First-principles data

Crystal  Symmetry  System  Theory  Average volume per atom [A^3/atom]  lab value
yttrium hypocarbide electride  #166  -0.75% biaxial strain in the (10-10) plane  DFT (r2SCAN)  22.9  unstrained Y2C (R-3m): volume 22.71 Å³/atom (diffraction)
hexachlorobenzene (perchlorobenzene)  -  -  rVV10  17.9  -
Ga4AlP2As3  Imm2  -1.2% biaxial strain in the (010) plane  DFT-PBEsol  21.3  -
hexagonal LiFeSe2 (lithium iron selenide)  #186  -  DFT-PBEsol  16.2  -